PBEsol, from the Fermi surface predicts that Y2ThIrBr3 in P21/m, no. 11 has a mean intraband plasma frequency of 0.87 eV.
r2SCAN+rVV10 predicts that SnGeS3 in Ima2, no. 46 has an E_f of -0.36 eV atom⁻¹.
r2SCAN meta-GGA predicts that Ba3SrPb3Si in Imm2, no. 44 has a net magnetic moment μ of 0.00 μB/atom.
When YOF (R-3m) is measured, the volume is 13.10 Å³/atom (diffraction). HSE06 hybrid DFT predicts that rhombohedral yttrium oxide fluoride has an atomic volume of 13.1 Å³ per atom.
DFT (PBEsol) gives NaThRuH6 in F-43m, no. 216 a volumetric mass density of 6.73 g/cc and a density of states at the Fermi level of 0.24 per eV per atom.
rev-vdW-DF2 predicts that (NO2)H3F4 in R3 has a volumetric mass density of 1.59 g/cc and an E_compound − E_competing phases of 30 meV per atom.
DFT (PBEsol) predicts that Mo2H in P-31m, no. 162 has a volumetric mass density of 9.71 g/cc and a density of states at the Fermi level of 1.04 per eV per atom.
HSE06 hybrid DFT predicts that platinum(IV) oxide in P-3m1, no. 164 has a net magnetic moment μ of 0.00 μB/atom.
r2SCAN meta-GGA gives ZnV2MoO9 in P4/n, no. 85 a calculated Eg^dir of 0.51 eV.
HSE06+D3 gives Li2ThAs2 in P-3m1, no. 164 a calculated Eg^dir of 1.69 eV, a calculated fundamental gap including spin–orbit effects of 1.24 eV, a volumetric mass density of 6.31 g/cc and an E_compound − E_competing phases of 42 meV per atom.
r2SCAN, averaged at 300 K gives BaSiH2 in Pnma, no. 62 an average effective mass of holes of 0.72 m_0.
r2SCAN+rVV10 gives YSnAs2 in P4/mmm, no. 123 an E_f of -0.87 eV atom⁻¹.
r2SCAN+rVV10 gives Cu3TiS4 in P-43m an E_f of -0.73 eV atom⁻¹.
PBEsol, for the best-conducting or the mean polarisation gives CaSbTe2 in P4/mmm (wavelength: 800, thickness: 10) an Epl of the lowest plasmon mode (best-conducting or average polarization) of 14.75 eV.
r2SCAN meta-GGA predicts that Y2Rh3Zn14 in R-3m, no. 166 has a net magnetic moment μ of 0.00 μB/atom.
anisotropic Eliashberg theory in PBEsol gives La2Th in P63mc, no. 186 a critical temperature within the anisotropic Migdal–Eliashberg formalism of 6.8 K.
phonons alone in PBEsol, at 300 K predicts that KRh2As2 in I4/mmm has an electron mean free path at 300 K of 10.7 nm.
r2SCAN meta-GGA predicts that KAlSiO4 in P31c, no. 159 has a high-frequency dielectric constant ε∞ of 2.36, a minimum optical phonon frequency at q = 0 of 19 cm-1, a maximum zone-center phonon frequency with LO-TO splitting of 1130 cm-1 and an average frequency of the IR-active modes of 43 cm-1.
r2SCAN+rVV10 predicts that NbPSe in Immm, no. 71 has a volumetric mass density of 6.44 g/cc, an E_compound − E_competing phases of 40 meV per atom, an energy of cohesion of 5.20 eV atom⁻¹ and a density of states at the Fermi level of 0.36 per eV per atom.
r2SCAN meta-GGA predicts that CsTlO2 in R-3m, no. 166 (remark: without LO-TO splitting) has a highest optical phonon frequency at Γ of 717 cm-1.
r2SCAN meta-GGA gives Pt2CuZn in Fm-3m an electrical resistivity of a square nanowire 8 nm wide at 300 K (r2SCAN) of 29.3 μΩ cm.
r2SCAN meta-GGA gives KAg3Nb4O12 in Pm, no. 6 a net magnetic moment μ of 0.00 μB/atom.
r2SCAN+rVV10 gives double perovskite Ca2TiSiO6 a net magnetic moment μ of 0.00 μB/atom.
r2SCAN+rVV10 predicts that Ti5AlC3H in R3m, no. 160 has a volumetric mass density of 4.37 g/cc, an energy of cohesion of 6.22 eV atom⁻¹ and a density of states at the Fermi level of 0.458 per eV per atom.